V4InZnC2 (vanadium indium zinc carbide) (No. 187) | GGA-PBEsol | lowest zone-centre optic mode frequency (negative when imaginary) 79.60 1/cm | ab-plane electron-phonon resistivity at 300 K 27.71 μΩ-cm | phonon-limited electrical resistivity ρ_c at 300 K 42.36 μΩ-cm | electron-phonon coupling strength λ 0.213 | average distance an electron travels between collisions at 300 K 7.586 nm
IrRu (I41/amd) | r²SCAN | ⟨d_NN⟩ 2.695 Å | cell parameter a 3.813 Å | lattice parameter c 7.620 Å | average nearest-neighbor distance at the 12-coordinate Ru site 2.695 Å
intermetallic InSn (No. 123) | optB88-vdW | lowest zone-centre optic mode frequency (negative when imaginary) 19.84 1/cm
intermetallic Ca2PtIn (No. 123) | OFR2 | enthalpy of formation -0.67 eV per atom
Ir2AuZn3 (Cmmm) | DFT-LDA | V/N 13.6 Å^3/atom
Ru2Al3 (I4/mmm) | GGA-PBEsol | ab-plane electron-phonon resistivity at 300 K 6.883 μΩ-cm | phonon-limited electrical resistivity ρ_c at 300 K 22.12 μΩ-cm | electron-phonon coupling strength λ 0.168 | average distance an electron travels between collisions at 300 K 20.79 nm
InWN3 (P21/m) | GGA-PBEsol | mean clamped-ion dielectric constant 8.574 | isotropically averaged refractive index n(λ → ∞) 2.928
Li2HgSnSeTe3 (Cm) | r²SCAN | V/N 31.2 Å^3/atom
HfGeS (P4/nmm) | r²SCAN | ω_max(Γ) of the simulation cell 318.5 1/cm
Ca6ZrSe8 (calcium zirconium selenide) (No. 225), biaxially strained by -2.25% in the (001) plane, cell otherwise fixed | DFT-LDA | computed lowest direct bandgap 1.451 eV
Nb2TaMo (Fm-3m) | SevenNet-0 (machine-learned potential) | Hill-averaged shear modulus G_H 15.49 GPa | aggregate Young's modulus Y (VRH) 45.32 GPa | elastic tensor component C11 239.8 GPa | elastic tensor component C12 184.4 GPa | elastic tensor component C44 10.27 GPa | VRH Poisson's ratio 0.463
Sr3In4O9 (strontium indium oxide) (No. 146) | SevenNet-0 (machine-learned potential) | enthalpy of formation -2.04 eV per atom
LiORb5STe (No. 99) | SevenNet-l3i5 (machine-learned potential) | elastic tensor component C44 2.50 GPa | VRH Poisson's ratio 0.368 | polycrystalline longitudinal elastic wave velocity v_l 2.754 km/s | isotropic aggregate V_S 1.257 km/s | Debye temperature from elastic constants 123.0 K
KBaBO3 (C2/m) | GGA-PBEsol | low-frequency dielectric constant 14.0
AsFTe (No. 156) | BEEF-vdW | elastic tensor component C11 -96.30 GPa | elastic tensor component C12 204.9 GPa | elastic tensor component C13 12.43 GPa | elastic tensor component C33 18.55 GPa | elastic tensor component C44 7.65 GPa
epsilon-FeSi (P213) | MACE-MPA-0 (machine-learned potential) (remark: without LO-TO splitting) | maximum zone-center phonon frequency (no LO-TO splitting) 382 1/cm; vs experiment: highest zone-centre phonon = 436 cm⁻¹ (cubic B20, Raman scattering)
HfNO2Y (No. 24) | r²SCAN | V/N 13.1 Å^3/atom
tetragonal S2Si (No. 122), [110]–[001] shear strain: +3.38% | DFT-LDA | computed lowest direct bandgap 2.680 eV
alpha-GeSe (No. 62), (001) plane strained biaxially by -0.5% | r2SCAN+rVV10 | longest Se bond length in the first coordination shell 2.560 Å | (001) out-of-plane strain 0.625 %
intermetallic Ta2Ti2Ru (No. 139) | HSE (remark: doubtful: it includes the strain energy of another functional's geometry) | enthalpy of formation -0.23 eV per atom
Pb3S2Se (No. 15) | HSE | computed band gap 0.87 eV
YInGa2N4 (I-4), -3.6% biaxial strain in the (001) plane | DD-RSH-CAM | computed band gap 2.88 eV
Ba2IrO4 (barium iridium oxide) (No. 139), under uniaxial strain of -1.5% in the [110] direction, other dimensions fixed | GGA-PBEsol | near-Fermi-level density of states (DOS, window half-width ≈ 0.2 eV) 0.494 states/eV per atom | strain-induced change in total energy 2.552 meV atom⁻¹ | uniaxial normal stress (compression negative) -3.788 GPa
AcO6ScTe (No. 149), [0001] axis strained uniaxially by +1% | HSE | cell parameter a 5.348 Å | lattice parameter c 5.357 Å | mass density 6.202 g/cm^3 | ⟨d_NN⟩ 2.012 Å | minimum first-shell distance around Ac 2.550 Å | longest Ac bond length in the first coordination shell 2.550 Å
WC-type MoP, (11-20) plane strained biaxially by +2% | PET-OMat-S (machine-learned potential) | V/N 14.9 Å^3/atom; vs experiment: unstrained MoP (P-6m2): volume = 14.35 Å³/atom (diffraction)
intermetallic NbTaV (No. 74) | r²SCAN | cell parameter a 5.108 Å | lattice parameter b 5.425 Å | lattice parameter c 7.342 Å | mass density 10.61 g/cm^3 | ⟨d_NN⟩ 2.732 Å
AsCrF6 (No. 148) | r²SCAN | net magnetization 0.38 μB per atom
CCo6In2N (No. 225) | r²SCAN | near-Fermi-level density of states (DOS, window half-width ≈ 0.4 eV) 0.429 states/eV per atom | spin polarization around the Fermi energy -32.44 % | ω_max(Γ) of the simulation cell 628.1 1/cm | maximum local spin moment 1.202 μB
intermetallic TiPt2Cu (No. 139) | GGA-PBEsol | near-Fermi-level density of states (DOS, window half-width ≈ 0.2 eV) 0.428 states/eV per atom | average Fermi velocity 5.023 10⁵ m/s | Hill-averaged shear modulus G_H 101.3 GPa | aggregate Young's modulus Y (VRH) 265.5 GPa | elastic tensor component C11 318.7 GPa | elastic tensor component C12 198.5 GPa
ordered Cd0.8Hg0.2S0.8Te0.2 (No. 44) | GGA-PBEsol | Hill-averaged shear modulus G_H 15.98 GPa | aggregate Young's modulus Y (VRH) 43.78 GPa | VRH Poisson's ratio 0.370 | polycrystalline longitudinal elastic wave velocity v_l 3.696 km/s | isotropic aggregate V_S 1.679 km/s
N2OTi2 (No. 139) | SevenNet-l3i5 (machine-learned potential) | Hill-averaged shear modulus G_H 30.29 GPa | aggregate Young's modulus Y (VRH) 86.04 GPa | elastic tensor component C11 197.5 GPa | elastic tensor component C12 187.8 GPa | elastic tensor component C13 143.9 GPa | elastic tensor component C33 277.4 GPa
ordered K0.5Na1.5PtH2 (No. 115) | WC | effective mass of electrons 0.35 m₀